Computed values

## cotunnite-type calcium fluoride
PET-MAD-S 1.6 (machine-learned potential) results
average volume per atom: 12.3 Å³/atom
experiment: CaF2 (Fm-3m): volume = 13.59 Å³/atom (diffraction)

## HgO (space group P3221)
r²SCAN results
average volume per atom: 16.8 Å³/atom
experiment: HgO (Imm2): volume = 16.13 Å³/atom (diffraction)

## InNb₂Hf₂ (space group I4/mmm)
HSE06 results
calculated VBM–CBM gap: 0.00 eV

## CaCs₂Cl₂I₂ (space group I4/mmm)
OFR2 results
calculated VBM–CBM gap: 4.67 eV

## SnAlAgS₄ (space group I-4)
SCAN+rVV10 results
average volume per atom: 23.5 Å³/atom

## ordered Mg₀.₅Cd₀.₅SiSbP (space group C2)
r²SCAN results
average volume per atom: 25.2 Å³/atom

## GeBi₄Te₇ (space group P-3m1), under biaxial strain of -3% in the (0001) plane
GFN1-xTB (tight binding) results
average volume per atom: 28.3 Å³/atom

## ordered Ba₀.₂₅Sr₀.₂₅Ca₀.₅O₂ (space group C2/m)
r²SCAN results
E_form: -2.06 eV atom⁻¹